A sheet of CrTaSe4 (+1.6% uniaxial strain along a shortest lattice vector) was studied in DFT (PBEsol), where its in-plane strain perpendicular to the loading direction equals -0.133 %.
rutile GeO2 (P4_2/mnm) was studied in GLLB-SC, where its calculated energy gap equals 3.44 eV. In the lab, it shows a band gap of 4.68 eV (rutile, 10 K, optical absorption).
W2S3Se (P-6m2) (P-6m2 order with 15% unlike pairs) was studied in MACE-MPA-0+D3(BJ) (machine-learned potential), where its ΔE relative to the P3m1 configuration equals 1.906 meV atom⁻¹.
trigonal CdHgSeTe (P3m1) was studied in MACE-MPA-0 (machine-learned potential) (remark: without LO-TO splitting), where its highest Γ-point phonon frequency equals 171 cm-1.
Within DFT (PBE), tetragonal Be12Co (I4/mmm) is found to have an elastic stiffness constant C33 of 312.7 GPa and an elastic stiffness constant C44 of 69.13 GPa.
Within r2SCAN meta-GGA, Ta3Nb5N8 (P3m1) (-1.5% biaxial strain in the (0001) plane) is found to have a density of states N(E) averaged over approximately E_F ± 0.4 eV of 0.071 states/eV per atom, an energy relative to the unstrained structure of 12.82 meV atom⁻¹ and a mean biaxial stress (tension positive) of -12.63 GPa.
Within PET-OMAD-S (machine-learned potential), trigonal GeO8Si3 (P3) ((0001) biaxial strain, ε = -1%) is found to have a cell volume per atom of 16.0 Å³/atom.
monoclinic Mo2Se8SnTi (C2/m) (-3% strain along the [001] axis, no transverse cell relaxation) was studied in GFN1-xTB (tight binding) (remark: doubtful: it relaxed to a cell whose proportions differ from the given one's by over 8%), where its density of states N(E) averaged over approximately E_F ± 0.4 eV equals 0.833 states/eV per atom, its energy relative to the unstrained structure equals 3.207 meV atom⁻¹ and its stress along the uniaxial loading direction (positive for tension) equals -1.785 GPa.
Within DFT-LDA, NbWS4 (P-6m2) (+1.5% biaxial strain in the (0001) plane, other dimensions held) is found to have a density of states N(E) averaged over approximately E_F ± 0.2 eV of 0.443 states/eV per atom.
Within MACE-MPA-0 (machine-learned potential), epsilon-Ag3Sn ((001) biaxial strain, ε = -1.2%) is found to have a cell volume per atom of 19.3 Å³/atom. Experimentally, unstrained Ag3Sn (Pmmn) has a volume of 18.49 Å³/atom (diffraction).
Within DFT (PBEsol), tetragonal Cu9NiPt2 (P4/mmm) ([001], [100] shear strain component = +1.2%) is found to have an average nearest-neighbour interatomic distance of 2.520 Å, a shortest Pt–neighbor distance in the first coordination shell of 2.571 Å and a maximum distance from Pt to its first-shell neighbors of 2.608 Å.
Within GFN1-xTB (tight binding), AlB5As6 (Amm2) is found to have a cell volume per atom of 17.4 Å³/atom.
trigonal Ga2N3Sc (P3m1) was studied in PET-OMat-S (machine-learned potential), where its isotropic shear modulus μ (Hill approximation) equals 73.97 GPa, its modulus of elasticity (Hill average) equals 190.4 GPa, its elastic stiffness constant C11 equals 261.9 GPa, its elastic stiffness constant C12 equals 94.48 GPa, its elastic stiffness constant C13 equals 86.64 GPa and its elastic stiffness constant C33 equals 279.9 GPa.
trigonal Bi3Ni4Sb (P-3m1) (P-3m1-ordered, unlike-pair fraction 25%) was studied in MACE-MPA-0 (machine-learned potential), where its heat of formation equals -0.09 eV per atom.
Within DFT (PBE), rhombohedral GaO3Sc (R32) is found to have a bulk modulus B_0 of 184 GPa.
Within r2SCAN meta-GGA, monoclinic IrNi3Si4 (Pm) is found to have a heat of formation of -0.55 eV per atom.
Within DFT (PBEsol), half-Heusler HfNiSi ((001) biaxial strain, ε = -1.5%) is found to have a calculated energy gap of 0.67 eV.
Within B3LYP, tetragonal S2Si (P4_2/nmc) is found to have a calculated energy gap of 3.02 eV.
Within PET-OMat-S (machine-learned potential), Li4CaMgSi2 (R3m) (+2% biaxial strain in the (0001) plane) (remark: doubtful: it relaxed to a cell whose proportions differ from the given one's by over 8%) is found to have a cell volume per atom of 19.3 Å³/atom.
Within DFT (PBEsol), B33 ZrNi (Cmcm) (at 15 GPa) is found to have a maximum distance from Ni to its first-shell neighbors of 2.660 Å and a relative volume variation of -8.148 %.
cubic S3W (Pm-3m) ((111) biaxial strain, ε_∥ = +2.4%, ε_⊥ = 0) was studied in rev-vdW-DF2 (remark: doubtful), where its lowest optical-branch frequency at the BZ center (negative for an imaginary mode) equals -52.52 cm-1.
Within MACE-MPA-0+D3(BJ) (machine-learned potential), orthorhombic AuKS5 (Ibam) (remark: doubtful: it relaxed to a cell whose proportions differ from the given one's by over 8%) is found to have a heat of formation of -0.44 eV per atom.
Within PET-OMAD-S (machine-learned potential), orthorhombic Hf2O8TiZr (C222) (ε_[001] = +0.8%, uniaxial) is found to have a cell volume per atom of 13.3 Å³/atom.
K4SnS4 (P-43m) (-1.5% biaxial strain in the (001) plane) was studied in RPBE, where its calculated energy gap equals 1.87 eV.